formula & space group & system & lab value & theory & remark & result \\
\hline
Ni2P2O7 & C2/m & - & - & r2SCAN & not the ground state & maximum site-projected spin moment 1.734 Bohr magnetons \\
Y2Cu2Ga & C2/c & - & - & r2SCAN & - & density of electronic states g(E) within roughly 0.2 eV on either side of the Fermi level 0.562 states/eV per atom \\
ordered In$_{2}$S$_{1.5}$Se$_{1.5}$ & #6 & two-dimensional crystal, number of layers: 2 & - & r²SCAN+D3(BJ) & doubtful & VBM depth below vacuum 4.4 eV \\
Rh2Ni3 & Immm & - & - & WC & - & density of electronic states g(E) within roughly 0.2 eV on either side of the Fermi level 1.814 states/eV per atom; degree of spin polarisation around E$_{F}$ -14.41 %; maximum site-projected spin moment 0.637 Bohr magnetons \\
Pd$_{6}$Ge$_{2}$Sb & #157 & - & - & r²SCAN+rVV10 & - & density of electronic states g(E) within roughly 0.4 eV on either side of the Fermi level 0.218 states/eV per atom \\
MoIn$_{2}$SbO$_{8}$ & #65 & - & - & PBEsol & not the ground state & maximum site-projected spin moment 0.520 Bohr magnetons \\
Sc$_{8}$C$_{3}$NS$_{3}$ & #166 & neutral C$_{\mathrm{S}}$, supercell size: 30 atoms & - & LDA & doubtful: the average over energy may be far from the value at the Fermi level itself, and can even change the other way & density of electronic states g(E) within roughly 0.4 eV on either side of the Fermi level 0.302 states/eV per atom \\
Li$_{2}$PtO$_{3}$ & #12 & - & band gap = 2.3 eV (UV-visible reflectance) & HSE06 & - & calculated widest DOS gap near the Fermi level E$_{F}$ 3.808 eV; calculated energy gap between occupied and unoccupied states 3.808 eV \\
Ti$_{4}$CoSn & #124 & (1 0 1) surface, film thickness 4.0 Å & - & LDA & - & work function φ 4.3 eV \\
Zr$_{2}$IrNi$_{3}$Si$_{4}$ & #115 & neutral H$_{\mathrm{i}}$, supercell size: 40 atoms & - & HSE06 & - & density of electronic states g(E) within roughly 0.4 eV on either side of the Fermi level 0.289 states/eV per atom \\
Ag$_{8}$Cu & - & (100)-oriented slab, t$_{film}$ ≈ 9 Å, surface ∥ parent {731}_cubic, outermost Ag → Zn & - & BEEF-vdW & - & density of electronic states g(E) within roughly 0.2 eV on either side of the Fermi level 0.284 states/eV per atom \\
Pt$_{7}$Cu & #225 & Ga$_{\mathrm{Cu}}$, 1 out of 4 & - & r²SCAN+SOC & - & density of electronic states g(E) within roughly 0.4 eV on either side of the Fermi level 1.016 states/eV per atom \\
RhTeBr & #12 & two-dimensional crystal, number of layers: 3 & - & HSE06+D3 & - & calculated band gap 1.7 eV \\
PdSnSe$_{2}$ & #166 & (11-20) surface, film thickness 3.9 Å & - & rVV10 & doubtful: it includes the strain energy of another functional's geometry & surface energy per unit area 0.4 J m⁻² \\
LaNiCuSi$_{2}$ & #129 & (1 0 0) surface, film thickness 4.1 Å & - & LDA & doubtful: it includes the strain energy of another functional's geometry & surface energy per unit area 1.6 J m⁻² \\
LaYSbBi & #160 & - & - & HSE06 & - & C$_{33}$ 86.88 GPa; C$_{44}$ 46.91 GPa; VRH Poisson's ratio 0.253 \\